{"formula": "KCo2Se2", "sg": "I4/mmm", "xc": "PBE", "formation energy [eV per atom]": -0.47}
{"formula": "CaLi2", "sg": "Fd-3m, #227", "experiment": "CaLi2 (P63/mmc): formation enthalpy = -8.099 kJ/mol (solution calorimetry in liquid Al)", "xc": "r2SCAN", "formation energy [eV per atom]": -0.02}
{"formula": "Cl2GaI5Pt", "sg": "P-1, #2", "xc": "r2SCAN+D4", "formation energy [eV per atom]": -0.54}
{"formula": "Cr2S2Se", "sg": "P-1, #2", "xc": "r2SCAN", "formation energy [eV per atom]": -0.97}